PBEsol predicts that BaCa3CdTe5 (Cm) has a formation energy per atom of -1.36 eV/atom.

Experiment gives unstrained Ru (P63/mmc) a volume of 13.55 Å³/atom (diffraction). GFN1-xTB (tight binding) gives hcp Ru (+2% uniaxial strain along [1-100]) an atomic volume of 14.2 Å³/atom.

PBEsol0 predicts that ZrAuAl (F-43m) has a lowest ω_opt(Γ) (< 0 if imaginary) of 203.1 cm-1.

PET-OMat-S (machine-learned potential) gives Ti2Nb2C3 (I4/mmm) an elastic stiffness constant C44 of 112.5 GPa, a Poisson's ratio (Hill) of 0.248, a longitudinal wave velocity of the polycrystalline aggregate of 7.940 km/s, a transverse wave speed c_T in a polycrystalline solid of 4.595 km/s and a Θ_D (elastic) of 656.3 K.

OFR2 predicts that ScRuZn2 (I4/mmm) has a computed E_gap of 0.00 eV.

r2SCAN predicts that Be3Zn2Se5 (R3m) has an atomic volume of 19.4 Å³/atom.

PBEsol gives BePbS2 (C2/m) a mean distance between the beryllium site and the 6 closest atoms of 2.516 Å.

PBEsol predicts that CdZnTe2 (Pmm2) (+1% biaxial strain in the (001) plane) has a lowest ω_opt(Γ) (< 0 if imaginary) of 28.31 cm-1.

r2SCAN+rVV10+SOC gives PbHfSe3 (P-1) a formation energy per atom of -1.01 eV/atom.

r2SCAN predicts that Zn2GeSiN4 (Pm) has a mean distance between the germanium site and the 4 closest atoms of 1.890 Å.

SCAN+rVV10 predicts that RbCa2Cl5 (Immm) (at 1.5 GPa) has an atomic volume of 25.3 Å³/atom.

PBEsol predicts that In2Te (Cmcm) (-1% biaxial strain in the (100) plane) has a lowest ω_opt(Γ) (< 0 if imaginary) of 18.88 cm-1.

PET-OMat-S (machine-learned potential) gives SiGe4C (P3m1) (at 4.5 GPa) (remark: without LO-TO splitting) a highest optical phonon frequency at Γ of 636 cm-1.

r2SCAN+D4 gives MgZn4Se5 (I-4) a relative permittivity ε_r (electronic contribution, averaged over directions) of 5.881, a polarization-averaged long-wavelength refractive index of 2.425 and a n_e − n_o of -0.001.

TASK predicts that CaAl2C2 (P-3m1) has a CBM effective mass of 0.38 m_e.

HISS predicts that HfIn2Sn (I-4m2) has a computed E_gap of 0.00 eV.

Measurements on CuAl (η, C2/m) find a density of 5.31 g/cm³. r2SCAN predicts that CuAl (P6/mmm) has a calculated density of 5.051 g/cc, a mean nearest-neighbour (NN) spacing of 2.502 Å, an a of 4.978 Å, a c-axis lattice parameter of 4.159 Å and an average distance from the Al site to its first coordination shell of 2.605 Å.

HSE06 predicts that B5N2PAs2 (Cm) has a computed minimum direct band gap of 1.932 eV.

AM05 predicts that Ba3CaRu2O9 (P-3m1) has a near-Fermi-level density of states (DOS, window half-width ≈ 0.4 eV) of 0.618 states/eV per atom.

PBEsol predicts that Nb2FeNiSn2 (I-42d) has a Θ_D (elastic) of 391.8 K.

PBEsol predicts that In3AlP2Sb2 (P3m1) (on the lattice of Ga3AlP2Sb2) (remark: without LO-TO splitting) has a highest optical phonon frequency at Γ of 458 cm-1.

HISS predicts that ScHfZnCd (P4mm) (on the lattice of ScHfZnIn) has a computed E_gap of 0.00 eV.

optPBE-vdW gives Zr4NiCu (Cmmm) a near-Fermi-level density of states (DOS, window half-width ≈ 0.2 eV) of 0.774 states/eV per atom.

MACE-MPA-0 (machine-learned potential) predicts that Ti2VMoN2 (Imm2) (-1% uniaxial strain along [001]) (remark: without LO-TO splitting) has a highest optical phonon frequency at Γ of 582 cm-1.